G₀W₀@r²SCAN predicts that monoclinic ZrO2 (#14) has a computed G0W0 band gap used for the scissor correction of the spectrum of 5.57 eV and a computed fundamental band gap from G₀W₀ of 5.57 eV. Measurements on it find a band gap of 5.5 eV.

G₀W₀@r²SCAN predicts that monoclinic CaDy16HfSe8S19 (#8) (gap: G0W0, wavelength: 589, thickness: 500) (remark: 4f levels left out) has a computed G0W0 band gap used for the scissor correction of the spectrum of 1.59 eV and a computed fundamental band gap from G₀W₀ of 1.59 eV.

G₀W₀@r²SCAN predicts that orthorhombic AlSbO4 (#35) (gap: G0W0, wavelength: 589, thickness: 500) has a computed G0W0 band gap used for the scissor correction of the spectrum of 2.34 eV and a computed fundamental band gap from G₀W₀ of 2.34 eV.

G₀W₀@r²SCAN gives LiLuMg18Se16S4 (P4/m) a computed G0W0 band gap used for the scissor correction of the spectrum of 3.61 eV and a computed fundamental band gap from G₀W₀ of 3.61 eV.

G₀W₀@r²SCAN predicts that perovskite CaHfO3 (gap: G0W0, wavelength: 589, thickness: 500) has a computed G0W0 band gap used for the scissor correction of the spectrum of 6.91 eV.

G₀W₀@r²SCAN predicts that orthorhombic NaGaSb4 (#22) has a computed G0W0 band gap used for the scissor correction of the spectrum of 1.03 eV and a computed fundamental band gap from G₀W₀ of 1.03 eV.

G₀W₀@r²SCAN predicts that Ta2O3Cl3 (Pmmm) (gap: G0W0, wavelength: 589, thickness: 500) has a computed G0W0 band gap used for the scissor correction of the spectrum of 2.56 eV and a computed fundamental band gap from G₀W₀ of 2.56 eV.

G₀W₀@r²SCAN predicts that monoclinic GeSi2O6 (#5) (gap: G0W0, wavelength: 589, thickness: 500) has a computed G0W0 band gap used for the scissor correction of the spectrum of 7.95 eV.

G₀W₀@r²SCAN predicts that K6(XeO6)(O2) (P-1) has a computed G0W0 band gap used for the scissor correction of the spectrum of 3.87 eV and a computed fundamental band gap from G₀W₀ of 3.87 eV.

G₀W₀@r²SCAN predicts that orthorhombic Dy2Se3 (#62) (remark: 4f levels left out) has a computed G0W0 band gap used for the scissor correction of the spectrum of 1.44 eV and a computed fundamental band gap from G₀W₀ of 1.44 eV.

G₀W₀@r²SCAN predicts that monoclinic Pt2GaSbS2 (#4) (gap: G0W0, wavelength: 248, thickness: 500) has a computed G0W0 band gap used for the scissor correction of the spectrum of 0.42 eV.

G₀W₀@r²SCAN predicts that triclinic Fe2Pt2O7 (#2) (gap: G0W0, wavelength: 589, thickness: 500) (remark: by VASP) has a computed G0W0 band gap used for the scissor correction of the spectrum of 2.00 eV.

G₀W₀@r²SCAN gives orthorhombic Hf8O15 (#44) a computed G0W0 band gap used for the scissor correction of the spectrum of 2.76 eV and a computed fundamental band gap from G₀W₀ of 2.76 eV.

G₀W₀@r²SCAN predicts that trigonal Mg13ZnSe14 (#156) (gap: G0W0, wavelength: 589, thickness: 500) has a computed G0W0 band gap used for the scissor correction of the spectrum of 1.81 eV and a computed fundamental band gap from G₀W₀ of 1.81 eV.

G₀W₀@r²SCAN predicts that orthorhombic Ta2O3Br3 (#38) (gap: G0W0, wavelength: 589, thickness: 500) has a computed G0W0 band gap used for the scissor correction of the spectrum of 2.54 eV and a computed fundamental band gap from G₀W₀ of 2.54 eV.